{"compound": "HfOS (hafnium oxysulfide)", "space_group": "P4/nmm, #129", "method": "DFT-r2SCAN", "remark": "without LO-TO splitting", "ω_max(Γ) [1/cm]": 602}
{"compound": "BeCN₂", "space_group": "I4̄m2, #119", "method": "PET-OMat-S (machine-learned potential)", "remark": "without LO-TO splitting", "ω_max(Γ) [1/cm]": 2137}
{"compound": "GdTeSe₂O", "space_group": "P4/nmm, #129", "system": "under +3.6% shear between [100] and [001]", "method": "PET-OMat-S (machine-learned potential)", "remark": "without LO-TO splitting", "ω_max(Γ) [1/cm]": 435}
{"compound": "Y₂NiN₂", "space_group": "I4/mmm, #139", "method": "MACE-MPA-0 (machine-learned potential)", "remark": "without LO-TO splitting", "ω_max(Γ) [1/cm]": 511}
{"compound": "CaMnF₆", "space_group": "R3̄, #148", "system": "biaxial ε_∥ = +1%, (0001) plane", "method": "DFT-r2SCAN", "remark": "without LO-TO splitting", "ω_max(Γ) [1/cm]": 632}
{"compound": "B₅N₃PAs", "space_group": "Imm2, #44", "method": "PET-OMAD-S (machine-learned potential)", "remark": "without LO-TO splitting", "ω_max(Γ) [1/cm]": 1007}
{"compound": "CsCl2", "space_group": "I4/mmm", "method": "DFT-r2SCAN", "remark": "without LO-TO splitting", "ω_max(Γ) [1/cm]": 340}
{"compound": "TaRuIrCu", "space_group": "Pmmm, #47", "method": "DFT-PBEsol", "remark": "without LO-TO splitting", "ω_max(Γ) [1/cm]": 228}
{"compound": "C40 VSi2", "space_group": "P6222", "system": "+2% biaxial strain in the (11-20) plane", "method": "DFT-PBEsol", "remark": "without LO-TO splitting", "ω_max(Γ) [1/cm]": 398}
{"compound": "BaZn₂MgSi₂O₈", "space_group": "P3̄, #147", "method": "CAM-B3LYP", "remark": "without LO-TO splitting", "ω_max(Γ) [1/cm]": 974}
{"compound": "Ti₃MoSi₂", "space_group": "Fmm2, #42", "method": "MACE-MPA-0 (machine-learned potential)", "remark": "without LO-TO splitting", "ω_max(Γ) [1/cm]": 347}
{"compound": "chalcopyrite zinc germanium diarsenide", "space_group": "I4̄2d, #122", "method": "DFT-r2SCAN", "remark": "without LO-TO splitting", "ω_max(Γ) [1/cm]": 272, "measured": "highest zone-centre phonon = 276 cm⁻¹ (room-temperature micro-Raman)"}
{"compound": "PtAgCu₂", "space_group": "Cmmm, #65", "method": "PET-OMat-S (machine-learned potential)", "remark": "without LO-TO splitting", "ω_max(Γ) [1/cm]": 226}
{"compound": "Ga₂Al₃P₃As₂", "space_group": "R3m, #160", "method": "DFT-PBEsol", "remark": "without LO-TO splitting", "ω_max(Γ) [1/cm]": 445}
{"compound": "Sr₂CuZnO₄", "space_group": "P4/mmm, #123", "method": "SevenNet-l3i5 (machine-learned potential)", "remark": "without LO-TO splitting", "ω_max(Γ) [1/cm]": 726}
{"compound": "MgCd₂Zn₄O₇", "space_group": "Cm, #8", "system": "biaxial ε_∥ = +1%, (001) plane", "method": "DFT-r2SCAN", "remark": "without LO-TO splitting", "ω_max(Γ) [1/cm]": 559}